Compound & Space group & System & Method & Remark & Volume [Å³/atom] & experiment \\
\hline
rhombohedral Ag2ReCl6 & No. 148 & - & rVV10 & not the ground state & 23.3 & volume 23.19 Å³/atom (293 K, diffraction) \\
orthorhombic Ni5Co3B4 & No. 38 & -2% equibiaxial strain in (001) & PET-OMat-S (machine-learned potential) & - & 8.5 & - \\